DFT results

C54 Si₂Ti (#70), at 4 GPa; PBEsol; cell volume per atom 13 Å^3/atom [experiment: Si2Ti (Fddd) at ambient pressure: volume 14.14 Å³/atom (diffraction)]